DFT results

formula & space group & experiment & theory & average volume per atom [Å^3/atom] \\
\hline
Cs$_{2}$K$_{4}$Zn$_{2}$O$_{5}$ & P4$_{2}$/mnm & - & r2SCAN meta-GGA & 21.1 \\
ZrCuSiAs-type LaMnAsO & - & - & r2SCAN meta-GGA & 19.2 \\
Ni$_{3}$Ga$_{4}$Al$_{3}$ & Im$\bar{3}$m & - & r2SCAN meta-GGA & 14.3 \\
Li2SiF6 & P321 & - & r²SCAN+rVV10 & 9.4 \\
Sc$_{3}$Cu$_{4}$Si$_{4}$ & Immm & - & r2SCAN meta-GGA & 14.9 \\
NdGaO$_{3}$ & Pnma & volume 11.44 Å³/atom (diffraction) & r2SCAN meta-GGA & 11.6 \\
chalcopyrite CuInSe$_{2}$ & - & volume 24.29 Å³/atom (diffraction) & r2SCAN meta-GGA & 24.6 \\
TbPtSn & P$\bar{6}$2m & - & r2SCAN meta-GGA & 21.7 \\
Ir$_{11}$Zn$_{6}$B$_{5}$ & Pmm2 & - & r2SCAN meta-GGA & 12.4 \\
BaGd2O4 & Pnma & - & HSE06 hybrid DFT & 16.1 \\
Sr$_{2}$CuN$_{2}$ & I4/mmm & - & optB86b-vdW & 18.1 \\
Pm$_{2}$Eu & I4/mmm & - & r2SCAN meta-GGA & 36.6 \\
SrGaSiH & P3m1 & volume 19.00 Å³/atom (diffraction) & r²SCAN+rVV10 & 18.5 \\
Bi$_{2}$GeO$_{5}$ & Cmc2$_{1}$ & volume 14.46 Å³/atom (diffraction) & r²SCAN+D4 & 14.4 \\
CaNi3Al2 & Cmmm & - & r2SCAN meta-GGA & 14.9 \\
Ag$_{2}$ZnSiS$_{4}$ & I$\bar{4}$ & - & HSE06+D3 & 20.1 \\